Calculated properties

InI (Cmcm, no. 63) by revPBE+D3 => average volume per atom 35.5 Å^3/atom; vs measured: volume = 37.35 Å³/atom (diffraction)
tetragonal KO2 (I4/mmm) by PBE+D3 => local spin moment on O 0.32 Bohr magnetons
Bi$_{3}$O$_{4}$Cl (C2/c, no. 15) by r2SCANh => calculated VBM–CBM gap 3.73 eV; vs measured: optical gap = 2.79 eV (powder, indirect)
alpha-Sb$_{2}$Te$_{3}$ by RPBE (remark: it relaxed far from the starting structure) => electronic part of the relative permittivity (ε$_{el}$) 19.5; vs measured: electronic permittivity = 51 (in the basal plane, 300 K, infrared reflectance)